Q: What does r²SCAN+rVV10 give for Cs2Cu2Se4Ti (P42/mcm)?
A: The ΔEf is -1.15 eV atom⁻¹.

Task: estimate the r²SCAN result for ordered NiSn0.2Si0.8 (Cmc21).
Answer: energy relative to competing phases 36 meV/atom and N(EF) 0.25 per eV per atom

Q: What does r²SCAN give for NaCdF3 (Im-3)?
A: The net spin moment is 0.00 μB per atom.

Task: estimate the r²SCAN+rVV10 result for Br3ClK2Ni (Immm).
Answer: ΔEf -1.50 eV atom⁻¹

Task: estimate the GGA-PBE result for O3-type CrNaS2.
Answer: mass per unit volume 3.21 g/cc and cohesive energy 3.79 eV atom⁻¹
Experimentally, it has a density of 3.3 g/cm³ (caswellsilverite, calculated from cell, X-ray).

Q: What does r²SCAN give for F12Mn4Rb3 (Im-3m)?
A: The volume per atom is 15.0 Å^3/atom.

Task: estimate the r²SCAN+U fit to orders, Monte Carlo result for LuMgO6V2 (P21).
Answer: TC (energy-mapping method) 110 K

Task: estimate the GGA-PBE result for Ba3Al8 (Immm).
Answer: ΔEf -0.21 eV atom⁻¹

Task: estimate the r²SCAN+rVV10 result for La2NaO6Ta (R3).
Answer: net spin moment 0.00 μB per atom

Task: estimate the r²SCAN result for PtIn2 (Fm-3m).
Answer: ΔEf -0.61 eV atom⁻¹

Q: What does r²SCAN give for ClI2Li6N (I4/m)?
A: The volume per atom is 18.6 Å^3/atom.

Task: estimate the PBEsol ΔSCF, scaled to measurement result for BiCl2LaO2 (Pmma).
Answer: estimated E_abs (Ce³⁺, lowest 4f→5d) 3.83 eV